Compound, Space group, System, Method, Remark, Average volume per atom [A^3/atom], experimental value
Ca2ScIn3O8, Cm, -, r²SCAN, -, 12.4, -
defect chalcopyrite CdAl2Se4, I-4, -, PET-MAD-S 1.6 (machine-learned potential), -, 26.0, volume 25.20 Å³/atom (diffraction)
MgAlB4, P6/mmm, -, r²SCAN, -, 8.9, -
Cr3Au5, Cmmm, pressurized to 6 GPa, r2SCAN+rVV10, not the ground state, 16.1, -